Simulation summary

GGA-PBE run on Ca2RbAsSe (I-4m2) finished: lowest optical phonon at the zone centre (negative if imaginary) = 36.01 cm⁻¹
PET-MAD-S 1.6+D3(BJ) (machine-learned potential) run on ordered In0.2Ga0.4Al0.4P (Cm) finished: lowest optical phonon at the zone centre (negative if imaginary) = 72.08 cm⁻¹
PET-OMat-S (machine-learned potential) run on trigonal platinum dibismuthide (P31m), -4.5% (0001) biaxial strain, out-of-plane dimension fixed finished: energy relative to the unstrained cell = 47.95 meV/atom, mean in-plane stress, positive in tension = -6.870 GPa
r2SCAN+D3(BJ) run on TaZr2HfSe8 (C2/m) finished: lattice constant a = 25.57 Å, lattice constant b = 3.689 Å, lattice constant c = 6.405 Å, density = 6.663 g/cm³, mean distance to the nearest neighbour = 2.647 Å, β of the conventional cell = 104.5 °
HSE06@PBE run on GaS (gallium(II) sulfide), isolated sheet, -0.5% in-plane uniaxial strain perpendicular to the shortest lattice vector finished: ionization energy = 6.81 eV
GGA-PBEsol run on Al2Ru (I4/mmm), [100] axis strained uniaxially by -0.5% finished: volume = 13.7 Å³/atom
GGA-PBE run on WTaN2 (P3m1) finished: formation energy = -0.54 eV/atom
GGA-PBE run on NiCoMoSi6 (I4mm), +3% (001) biaxial strain finished: lattice constant a = 3.751 Å, lattice constant c = 18.43 Å, density = 4.894 g/cm³, mean distance to the nearest neighbour = 2.357 Å, shortest distance from Mo to its first shell of neighbours = 2.600 Å, longest distance from Mo to its first shell of neighbours = 2.647 Å
r2SCAN meta-GGA run on Al2NiRh (P4/mmm) finished: density of states within about 0.2 eV of the Fermi level = 0.405 states/eV per atom, mean Fermi velocity = 4.916 10⁵ m/s
r2SCAN meta-GGA run on SnSi2O6 (C222), -1.5% (100) biaxial strain finished: mean electron effective mass = 0.63 m_e
GGA-PBEsol run on NiNbGe2Si2 (C2), at a pressure of 5 GPa finished: volume = 14.0 Å³/atom
PBE+U run on Sr2Cr3O8 (C2/m) finished: volume = 13.2 Å³/atom
DFT-LDA run on TaHf2ScO8 (I-4) finished: theoretical band gap = 3.55 eV
GGA-PBE run on SnCs4PI3 (P-6m2), [0001] axis strained uniaxially by +1.5% (remark: doubtful) finished: energy relative to the unstrained cell = 1.782 meV/atom
DFT-LDA run on ordered Ge0.3Si0.7 (Cm), -2% (100) biaxial strain (remark: doubtful: the gap is so narrow that the bands may be inverted) finished: hole mass (harmonic mean over directions) = 0.176 m_e
PET-OMat-S (machine-learned potential) run on NiIr11 (P-6m2) finished: bulk modulus = 323 GPa
r2SCAN meta-GGA run on PbCu2SiO4 (Pmmm) finished: density of states within about 0.2 eV of the Fermi level = 0.197 states/eV per atom
MACE-MPA-0 (machine-learned potential) run on NbNaSe2 (P63/mmc), -1.2% (0001) biaxial strain finished: energy relative to the unstrained cell = 3.491 meV/atom, mean in-plane stress, positive in tension = -2.243 GPa
GGA-PBEsol run on InCu7O4 (P2/m), at 2 GPa finished: theoretical band gap = 0.00 eV
PBE+D3(BJ) run on ScBN2 (R3) finished: mean electron effective mass = 0.42 m_e
PBE+D3(BJ) run on w-BN (P63mc), +0.5% uniaxial strain along [0001] (remark: without LO-TO splitting) finished: highest zone-center phonon frequency = 1117 cm-1; vs expt.: unstrained BN (hexagonal, P63/mmc): highest zone-centre phonon = 1370 cm⁻¹ (Lorentz oscillator parameters from literature infrared data)
GGA-PBEsol run on ordered Hf0.75Zr0.25N (Pm-3m) finished: volume = 11.5 Å³/atom
DFT-LDA run on LiAlS2 (lithium aluminum disulfide) (R-3m) finished: elastic Debye temperature = 585.6 K
GGA-PBEsol run on HfZrO4 (Pc) (remark: doubtful: it includes the strain energy of another functional's geometry) finished: formation energy = -3.60 eV/atom